{"formula": "LaRu3SiGe", "sg": "P63/mmc, No. 194", "xc": "GGA-PBEsol", "volume [Å^3/atom]": 16.8}
{"formula": "In9AlGa2N12", "sg": "P31m, No. 157", "xc": "GGA-PBEsol", "volume [Å^3/atom]": 14.3}
{"formula": "Ag", "sg": "Fm-3m", "xc": "GGA-PBE", "volume [Å^3/atom]": 17.8, "experimental value": "volume = 16.87 Å³/atom (diffraction)"}
{"formula": "Ge2N2O", "sg": "Cmc21, No. 36", "xc": "r²SCAN", "volume [Å^3/atom]": 13.9, "experimental value": "volume = 13.68 Å³/atom (diffraction)"}
{"formula": "AgCu", "sg": "C2/m", "xc": "r²SCAN", "volume [Å^3/atom]": 14.4}
{"formula": "thortveitite-type Mg2As2O7", "xc": "SevenNet-0+D3(BJ) (machine-learned potential)", "volume [Å^3/atom]": 12.0, "experimental value": "volume = 11.77 Å³/atom (diffraction)"}
{"formula": "Ni3Cu2Ag3Sn4", "sg": "P2/m, No. 10", "xc": "GGA-PBE", "volume [Å^3/atom]": 17.7}
{"formula": "ZnSnO3", "sg": "C2/m, No. 12", "xc": "MACE-MPA-0 (machine-learned potential)", "volume [Å^3/atom]": 12.8}
{"formula": "PdCrSb2", "sg": "P-3m1", "xc": "SevenNet-0 (machine-learned potential)", "volume [Å^3/atom]": 21.0}
{"formula": "B1 ZrC", "xc": "GGA-PBEsol", "volume [Å^3/atom]": 12.7, "experimental value": "volume = 12.98 Å³/atom (298 K, diffraction)"}
{"formula": "ε-Ag3Sn", "sg": "Pmmn, No. 59", "xc": "MACE-MPA-0 (machine-learned potential)", "volume [Å^3/atom]": 19.5, "experimental value": "volume = 18.49 Å³/atom (diffraction)"}
{"formula": "ordered Sn0.25Si0.25Ge0.5", "sg": "P-4m2, No. 115", "xc": "revPBE", "volume [Å^3/atom]": 26.8}
{"formula": "InP", "sg": "P63/mmc, No. 194", "xc": "GGA-PBE", "volume [Å^3/atom]": 21.6, "experimental value": "InP (F-43m): volume = 25.03 Å³/atom (diffraction)"}
{"formula": "Ag4CaCdN2I2", "sg": "I4/mmm, No. 139", "xc": "PET-OMAD-S (machine-learned potential)", "volume [Å^3/atom]": 19.2}
{"formula": "AuHg3SO", "sg": "Pmm2, No. 25", "xc": "DFT-LDA", "remark": "doubtful: it relaxed to a cell whose proportions differ from the given one's by over 8%", "volume [Å^3/atom]": 18.8}
{"formula": "2H-SnS2", "xc": "PET-OMAD-S+D3(BJ) (machine-learned potential)", "volume [Å^3/atom]": 21.0}